Hf₃Sr₂S₈ (C2/m), under an applied pressure of 4 GPa by rSCAN => theoretical smallest direct gap 2.041 eV
Al₃Ga₂P₅ (I-4m2), fixed Ga₂Al₃As₅ cell by hybrid DFT (HSE06) => theoretical smallest direct gap 2.330 eV
InAl7N8 (P3m1) by HISS+SOC => theoretical smallest direct gap 3.301 eV
chalcopyrite CdGeP₂, -1.5% uniaxial deformation along [001], cell otherwise fixed by optB88-vdW => theoretical smallest direct gap 0.556 eV [observed: unstrained CdGeP2 (I-42d): band gap 1.72 eV]